Simulation summary

HfGeO4 [#113], (1 0 0) slab, slab thickness = 6.9 Å / PBEsol / calculated bandgap energy: 3.09 eV
Pt3Te8 [#148] / HISS / calculated bandgap energy: 0.00 eV
La3Ta2N6, thin film exposing the (101) face, thickness ~12 Å, V replacing the outermost Ta atoms / HSE06 / calculated bandgap energy: 0.00 eV
ordered Ge2SbTe2.5Se0.5 [#6] / HSE06 / calculated bandgap energy: 0.00 eV
CdZnS2 [Pna21], (010) surface, 11.9 Å film / HISS / calculated bandgap energy: 3.54 eV
PuOs2Si2 [#139], (1 0 0) slab, slab thickness = 4.1 Å / r²SCAN (remark: doubtful) / calculated bandgap energy: 0.00 eV
FrZnI3 [#36] / HSE06 / calculated bandgap energy: 4.16 eV
SrAg2GeS4 [#31] / HSEsol / calculated bandgap energy: 2.34 eV; vs measured: SrAg2GeS4 (tetragonal Ag2BaGeS4 type, I-42m): band gap 1.73 eV (powder, diffuse reflectance)
YNbIr2Sb2 [#31], (0 1 0) slab, slab thickness = 9.0 Å / HSE06 / calculated bandgap energy: 0.38 eV
Ca2Mg3Ir [P63/mmc] / vdW-DF-cx / calculated bandgap energy: 0.00 eV
PtBi2 [#58], (0 1 0) slab, slab thickness = 10.2 Å / HSE06 / calculated bandgap energy: 0.00 eV; vs measured: bulk PtBi2 (phase not stated): band gap 0 eV (a metal, no gap)
Pt2AuCu [#166], (10-10) slab, slab thickness = 8.0 Å / HSE06 / calculated bandgap energy: 0.00 eV
Li2CdSiS4 [#82], (1 0 0) slab, slab thickness = 5.6 Å / HISS / calculated bandgap energy: 4.01 eV; vs measured: bulk Li2CdSiS4 (Pmn21): band gap 3.76 eV
CoNi4Cu [P4/mmm], (101) surface, 7.2 Å film / HSE06 / calculated bandgap energy: 0.00 eV
MoBiF6 [#148], (10-10) slab, slab thickness = 4.9 Å / WC / calculated bandgap energy: 1.04 eV
Mg3Cd2BeS3Te3 [#8] / r2SCAN50 / calculated bandgap energy: 4.69 eV
KAg3ZrSe2S2 [Cmm2] / HSE06 / calculated bandgap energy: 2.18 eV
HfZr3NbN5 [#107] / HSE06 / calculated bandgap energy: 0.00 eV
IrCo2Ni [#187], (11-20) slab, slab thickness = 7.8 Å / HSE03 / calculated bandgap energy: 0.00 eV
SrAl [#194], (10-10) slab, slab thickness = 3.9 Å / HSE06 / calculated bandgap energy: 0.00 eV
CaMgGe [#62], (1 0 0) slab, slab thickness = 11.1 Å / r²SCAN / calculated bandgap energy: 0.31 eV
Co2Ag [P-3m1], (10-11) surface, 8.9 Å film / PBEsol / calculated bandgap energy: 0.00 eV
Fe2Zr3Si4 [#12], (0 1 0) slab, slab thickness = 5.8 Å / HISS / calculated bandgap energy: 0.00 eV
Sr2Sb2O2Te3 [#12] / HSE06 / calculated bandgap energy: 0.70 eV
LaCuAuGe2 [#119], (1 0 0) slab, slab thickness = 4.3 Å / HSE06 / calculated bandgap energy: 0.00 eV
LiSrP [P63/mmc] / AM05 / calculated bandgap energy: 1.25 eV
PdAu2 [#166], (11-20) slab, slab thickness = 4.3 Å / PBEsol / calculated bandgap energy: 0.00 eV
Sc5SeS5 [#12], (1 0 0) slab, slab thickness = 16.4 Å / HISS / calculated bandgap energy: 0.00 eV
IrRhCoAl3 [P4mm], (110) surface, 6.2 Å film / HSE06 / calculated bandgap energy: 0.00 eV
Li3Hg2In3SeS7 [#1] / HISS / calculated bandgap energy: 2.76 eV
Hf4TaN4 [#87], (1 0 0) slab, slab thickness = 14.0 Å / HSE06 / calculated bandgap energy: 0.00 eV
CsNiBr3 [#194] / LDA / calculated bandgap energy: 0.59 eV